Computed values

With GFN1-xTB (tight binding), we obtain for Ti5SiN8 in F-43m (+2% biaxial strain in the (001) plane) an atomic volume of 9.3 Å³ per atom. Calculations on Ni3Cu3Sn2 in Pm (+0.75% uniaxial strain along [001]) with PBEsol yield an atomic volume of 13.1 Å³ per atom. Calculations on Ba<sub>2</sub>HfZrO<sub>6</sub> in Fm-3m, cubic with SevenNet-0 (machine-learned potential) yield an atomic volume of 15.1 Å³ per atom. With SevenNet-0 (machine-learned potential), we obtain for ScNb<sub>2</sub>VB<sub>4</sub> in Pm, monoclinic an atomic volume of 11.3 Å³ per atom. Calculations on W3ReS8 in P-6m2 with PBE+D3(BJ) yield an atomic volume of 17.3 Å³ per atom. With PET-OMAD-S (machine-learned potential), we obtain for TiWCu6 in Pmm2 an atomic volume of 12.4 Å³ per atom. Calculations on ScCdInO<sub>4</sub> in R3m, rhombohedral (P = 10 GPa) with LDA yield an atomic volume of 12.5 Å³ per atom. Calculations on wurtzite indium phosphide in P6<sub>3</sub>mc, hexagonal with GFN1-xTB (tight binding) yield an atomic volume of 26.7 Å³ per atom. Measurements on InP (F-43m) find a volume of 25.03 Å³/atom (diffraction). With LDA, we obtain for B1 cadmium sulphide an atomic volume of 19.2 Å³ per atom. In the lab, CdS (F-43m) shows a volume of 24.81 Å³/atom (diffraction). With optB88-vdW, we obtain for tungsten trisulfide (WS<sub>3</sub>) in Pm-3m, cubic (+1.2% (111) biaxial strain) an atomic volume of 26.0 Å³ per atom. Calculations on GePb2C2 in R3m with r2SCAN+rVV10 yield an atomic volume of 18.8 Å³ per atom. Calculations on Si<sub>2</sub>CGe in Pmm2, orthorhombic with LDA yield an atomic volume of 15.0 Å³ per atom. With PBEsol, we obtain for InPb in C2/m, monoclinic an atomic volume of 27.9 Å³ per atom. Calculations on cementite-type Pd<sub>3</sub>P (+1.6% uniaxial deformation along [010]) with r²SCAN yield an atomic volume of 14.8 Å³ per atom. In the lab, unstrained Pd3P (Pnma) shows a volume of 14.35 Å³/atom (diffraction). With PBE, we obtain for NaBa<sub>2</sub>LaTi<sub>4</sub>O<sub>12</sub> in P4/mmm, tetragonal an atomic volume of 12.4 Å³ per atom. With MACE-MPA-0 (machine-learned potential), we obtain for InGa<sub>2</sub>As<sub>2</sub>Sb in P3m1, trigonal (-1% (10-10) biaxial strain) an atomic volume of 27.5 Å³ per atom. Calculations on KPbIClBr in Pmmm, orthorhombic with PET-MAD-S 1.6 (machine-learned potential) yield an atomic volume of 42.1 Å³ per atom. With PBEsol, we obtain for ordered Sc<sub>0.6</sub>In<sub>0.4</sub>N in R-3m, rhombohedral (-3.6% uniaxial deformation along [0001]) an atomic volume of 11.5 Å³ per atom. With TPSS, we obtain for K<sub>2</sub>ZrWO<sub>6</sub> in P4/mmm, tetragonal an atomic volume of 13.5 Å³ per atom. Calculations on PrBiS<sub>2</sub>Cl<sub>2</sub> in P4mm, tetragonal with SevenNet-0+D3(BJ) (machine-learned potential) yield an atomic volume of 23.1 Å³ per atom. Calculations on CuAlNBr in I2<sub>1</sub>2<sub>1</sub>2<sub>1</sub>, orthorhombic (+0.8% (001) biaxial strain) with PBEsol yield an atomic volume of 16.3 Å³ per atom. With PET-MAD-S 1.6 (machine-learned potential), we obtain for ordered Ta<sub>0.6</sub>Nb<sub>0.4</sub>C in R-3m, rhombohedral (-0.5% (0001) biaxial strain) an atomic volume of 11.1 Å³ per atom. Calculations on Ti<sub>3</sub>Mo<sub>3</sub>C<sub>2</sub>N<sub>4</sub> in P-3m1, trigonal with PET-OMat-S (machine-learned potential) yield an atomic volume of 10.3 Å³ per atom. Calculations on Hf2TiC3 in I4/mmm with optB86b-vdW yield an atomic volume of 11.7 Å³ per atom.